{"compound": "argutite (germanium dioxide)", "method": "DFT (r2SCAN)", "mean electron effective mass [electron masses]": 0.26}
{"compound": "As2Te3", "space_group": "C2/m", "system": "+0.8% uniaxial strain along [100]", "experimental value": "unstrained As2Te3 (C2/m): volume 28.47 Å³/atom (diffraction)", "method": "PBEsol+D3", "volume [Å³ per atom]": 27.6}
{"compound": "Sr2RuSnO6", "space_group": "I4/m", "system": "+2.4% strain along the [100] axis, no transverse cell relaxation", "method": "MACE-MPA-0 (machine-learned potential)", "remark": "not the ground state", "energy relative to the unstrained cell [meV/atom]": 4.772, "uniaxial stress, positive in tension [GPa]": 4.714}
{"compound": "GaAlO3", "space_group": "R3m", "system": "+2% equibiaxial strain in (0001)", "method": "PBE+D4", "volume [Å³ per atom]": 10.1}
{"compound": "ordered In0.5Al0.5N", "space_group": "P3m1", "system": "+2.25% strain along the [1-100] axis, no transverse cell relaxation", "method": "PBE+D3(BJ)", "mean electron effective mass [electron masses]": 0.14}
{"compound": "Hg3S2Se", "space_group": "C2", "method": "PBE+D3(BJ)", "mean electron effective mass [electron masses]": 0.73}
{"compound": "LiAc4HgGe2", "space_group": "R-3m", "method": "optB86b-vdW", "density of states within about 0.2 eV of the Fermi level [states/eV per atom]": 0.981}
{"compound": "cubic SrMoO3", "space_group": "Pm-3m", "method": "MACE-MPA-0 (machine-learned potential)", "volume [Å³ per atom]": 13.6}